Simulation summary

Crystal; Symmetry; System; Functional; Remark; Result; expt.
In3Ga2Sb5; R3m; -3% biaxial strain in the (0001) plane, other dimensions held; PBEsol; -; "mean density of states in a window of roughly ±0.2 eV centred on E_F 0.029 states/eV per atom; total energy per atom referenced to zero strain 21.43 meV per atom; half-trace of the in-plane stress tensor (compression negative) -3.761 GPa"; -
Ta5Nb; P2/m; +1.5% biaxial strain in the (001) plane, other dimensions held; r²SCAN; -; "avg. NN distance r_NN 2.856 angstrom; shortest Nb–X distance (X in the first shell) 2.859 angstrom; distance from Nb to its farthest first-shell neighbor 2.908 angstrom"; -
L10 PdZn; -; [001] axis strained uniaxially by +1.6%; PET-MAD-S 1.6 (machine-learned potential); -; cell volume per atom 14.0 Å³/atom; unstrained PdZn (P4/mmm): volume = 14.06 Å³/atom (diffraction)
C2CaO6Pb; #148; same cell size and shape as CaCdC2O6; AM05; -; calculated E_g^dir 4.317 eV; -
AuSn3 intermetallic; #139; -; LDA; doubtful; mean magnitude of the group velocity on the Fermi surface 10.07 10⁵ m/s; -
Cd4SiS6; Cc; -; PBE; -; formation energy -0.69 eV/atom; -
rock-salt LaAs; Fm-3m; -3% biaxial strain in the (001) plane; PBEsol; without LO-TO splitting; maximum zone-center phonon frequency (no LO-TO splitting) 164 cm-1; -
Hf4S5Te3; #6; -; r²SCAN+rVV10; doubtful: it includes the strain energy of another functional's geometry; formation energy -1.52 eV/atom; -
O8Si3Sn; #143; (0001) in-plane biaxial strain of +3%, no out-of-plane cell relaxation; rigid-ion Morse (force field); -; "total energy per atom referenced to zero strain 14.90 meV per atom; half-trace of the in-plane stress tensor (compression negative) 3.999 GPa"; -
vanadium tin selenide (VSnSe4); #10; -; r²SCAN; -; "mean density of states in a window of roughly ±0.4 eV centred on E_F 0.474 states/eV per atom; largest on-site spin moment 1.379 μB"; -
Ge2HfO8Si; #47; +1.5% axial strain along [001] at fixed cross-section; PBEsol; -; calculated band gap 1.49 eV; -
Ge3Si3N8; R-3m; -; PET-OMat-S+D3(BJ) (machine-learned potential); -; lowest optical phonon frequency at Γ (imaginary shown as negative) 222.7 cm-1; -